Computed values

At the MS-B86bl level, rhombohedral Y2Co3Al (space group R-3m, no. 166) shows a cell volume per atom of 15.8 Å^3/atom. At the PBEsol level, Fe3PtPd2 (space group Cmmm) shows a cell parameter a of 3.786 Å, a unit-cell parameter b of 11.34 Å, a c-axis lattice parameter of 3.707 Å, a mass density of 12.00 g/cc and an average distance from each atom to its closest neighbor of 2.644 Å. According to r2SCAN+rVV10, orthorhombic Sc9Ni2Pd (space group Immm, no. 71) has a cell volume per atom of 20.2 Å^3/atom. At the HSEsol level, CoSi2N2S2 (space group C2/m) (at 2 GPa) shows a highest spin magnetic moment among all atomic sites of 1.043 Bohr magnetons. According to LDA, monoclinic barium metatantalate (space group C2/m, no. 12) has a theoretical energy band gap of 3.79 eV. In experiments on BaTa2O6 (orthorhombic), the band gap is 4.1 eV. At the PET-OMat-S (machine-learned potential) level, orthorhombic B2NP (space group Pmn2_1, no. 31) (remark: without LO-TO splitting) shows a highest Γ-point phonon frequency of 982 cm^-1. At the PBEsol level, NbRu2Al (space group Fm-3m) (+1.5% uniaxial strain along [111], other dimensions held) (remark: without LO-TO splitting) shows a highest Γ-point phonon frequency of 304 cm^-1. According to PET-OMAD-S (machine-learned potential), rhombohedral Zn4S3Te (space group R3m, no. 160) (under uniaxial strain of -4.5% in the [0001] direction) has a cell volume per atom of 20.8 Å^3/atom. According to HSE06+D3, 3R-gallium monoselenide (applied [11-20]–[1-100] shear of +4.5%) has a theoretical energy band gap of 1.84 eV. Experiment gives unstrained GaSe (R3m) a band gap of 2.0 eV. At the r2SCAN level, monoclinic Rb2PdAsP (space group P2_1/m, no. 11) (remark: doubtful) shows a ⟨ε∞⟩ of 6.584 and a n_avg (long-wavelength limit, mean over directions) of 2.566. According to PET-OMAD-S (machine-learned potential), tetragonal MgZnS2 (space group I4_1/amd, no. 141) has a formation energy from the elements of -1.02 eV atom⁻¹. According to r2SCAN, rhombohedral TiTa3V2N6 (space group R32, no. 155) (constrained to the TiTa3Nb2N6 lattice) has a room-temperature resistivity of 75.6 μΩ·cm.